Calculated properties

Crystal & Symmetry & Case & Theory & Remark & Result & experimental value \\
\hline
Pt$_3$SSe$_7$Ta & P3m1 & neutral $\mathrm{Vac_{Pt}}$ (site 2 of 3), pure-element reservoirs, 36-atom supercell & PBE+D3(BJ) & - & formation energy 3.2 eV & - \\
Ta2WCN2 & Amm2 & - & PET-OMAD-S (machine-learned potential) & - & bulk modulus 314 GPa & - \\
wolframite-type scandium tantalate & P2/c & - & HSE06 & - & calculated band gap 5.8 eV & - \\
indium aluminum oxide (InAlO$_3$) & P6$_3$/mmc & neutral $\mathrm{Vac_{O}}$ (3-fold site), 30-atom host supercell & RPBE & doubtful & calculated widest gap near the Fermi level 0.668 eV & - \\
LuYO3 & P3m1 & (11-20) surface, 7.2 Å film & PBE & - & electron affinity 1.8 eV & - \\
rock-salt HfN & Fm-3m & S substituting for N, 3.7% S & PBE & - & density of states within about 0.4 eV of the Fermi level 0.306 states/eV per atom & - \\
BST50 & Cm & - & PBEsol & - & lattice constant a 5.581 Å; lattice constant b 5.573 Å; lattice constant c 7.874 Å & - \\
indium aluminum arsenide (In$_2$Al$_3$As$_5$) & C2 & - & TPSS & doubtful: it includes the strain energy of another functional's geometry & formation energy -0.4 eV per atom & - \\
rock-salt calcium sulfide & Fm$\bar{3}$m & (1 1 0)-oriented surface, t$_{film}$ = 10.0 Å & PBEsol & - & electron affinity 2.5 eV & - \\
β-AlGaO$_3$ & - & - & MACE-MPA-0 (machine-learned potential) & - & volume 10 Å³ per atom & - \\
WC-type tantalum nitride & - & - & rev-vdW-DF2 & - & density of states within about 0.4 eV of the Fermi level 0.052 states/eV per atom & - \\
hexagonal-diamond germanium & - & (11$\bar{2}$0)-oriented surface, hydrogen-terminated film, 8.0 Å thick & PET-OMAD-S (machine-learned potential) & - & surface energy relative to the bulk and H2 molecules 0.327 J/m² & - \\
half-Heusler MgPtSb & F$\bar{4}$3m & (1 1 0)-oriented surface, t$_{film}$ = 6.7 Å & PBE & - & mean distance to the nearest neighbour 2.677 Å; distance between the film's outermost nuclei 4.667 Å; shortest distance between two atoms 2.610 Å & - \\
GeO$_4$Si & Cmmm & (0 1 0)-oriented surface, t$_{film}$ = 9.3 Å & LAK & doubtful: it includes the strain energy of another functional's geometry & surface energy 1.3 J/m² & - \\
Bi$_2$GeTe$_4$ & R$\bar{3}$m & nanosheet, 2L & SCAN & - & ionization potential 4.9 eV & - \\
Al$_3$As$_3$In$_3$P$_2$Sb & P31m & - & r²SCAN+D3(BJ) & - & mean electron effective mass 0.11 electron masses & - \\
tungsten disulfide & - & nanosheet & PBE & - & electron affinity 3.9 eV & - \\
Co$_2$GeSi & P2$_1$ & (1 0 0)-oriented surface, t$_{film}$ = 13.6 Å & LDA & doubtful: it includes the strain energy of another functional's geometry & surface energy 1.9 J/m² & - \\
HfS$_2$Se$_2$Sn & P2/m & nanosheet, 2L & PBE & - & work function 6.0 eV & - \\
SiC & P-6m2 & (11-20) surface, 7.7 Å film & vdW-DF & - & calculated band gap 1.0 eV & bulk SiC (8-layer polytype, P63mc): band gap 2.8 eV (optical) \\
O$_5$Pt$_3$SZn & Pm & - & WC & doubtful: it includes the strain energy of another functional's geometry & energy of mixing from Pt3ZnO6 and Pt3ZnS6 in the Cmmm structure 40.91 meV/atom & - \\
AlAsGa$_2$P$_2$ & P3m1 & neutral $\mathrm{Vac_{As}}$, 24-atom host supercell & r2SCAN & - & mean outward shift of the defect site's first shell of neighbours -0.151 Å; largest shift of a host atom 0.283 Å & - \\
lithium tantalum niobium oxide (Li$_2$TaNbO$_6$) & R$\bar{3}$ & - & SevenNet-l3i5+D3(BJ) (machine-learned potential) & - & lowest optical phonon at the zone centre (negative if imaginary) -81.18 cm⁻¹ & - \\
Cd$_8$SSe$_3$Te$_4$ & P3m1 & - & PBEsol & - & formation energy -0.4 eV per atom & - \\
Ta2O5 & Pmmn & (010) surface, 6.5 Å film & r2SCAN & - & ionization potential 5.9 eV & - \\
InGaAlSb3 & Pm & - & PET-OMat-S+D3(BJ) (machine-learned potential) & - & bulk modulus 48 GPa & - \\
platinum nickel silicide (PtNiSi) & I$\bar{4}$m2 & - & PET-OMat-S (machine-learned potential) & without LO-TO splitting & highest zone-center phonon frequency 356 cm⁻¹ & - \\
thorium ruthenium germanide (ThRu$_2$Ge$_2$) & I4/mmm & $\mathrm{Bi_{Ge}}$, 1 out of 10 & PBEsol & - & density of states within about 0.4 eV of the Fermi level 0.493 states/eV per atom & - \\
In$_4$SSe$_2$Te & - & nanosheet & PBEsol & doubtful: it includes the strain energy of another functional's geometry & formation energy -0.4 eV per atom & - \\
magnesium cadmium zinc sulfide (Mg$_2$CdZnS$_4$) & R3m & $\mathrm{P_{S}}$ (next to 1 Mg and 3 Zn), 1 out of 16 & WC & doubtful & net spin moment of the cell 1 μB; largest spin moment on one atom 0.565 μB & - \\
F$_2$H$_4$N$_2$Sn & C2/m & - & r2SCAN & - & mean electron effective mass 0.41 electron masses & - \\
beta-antimony tetroxide & - & - & PBE+D3(BJ) & - & calculated smallest direct gap 2.314 eV & SbO2 (Pna21): band gap 3.26 eV (powder, UV-vis absorption at room temperature) \\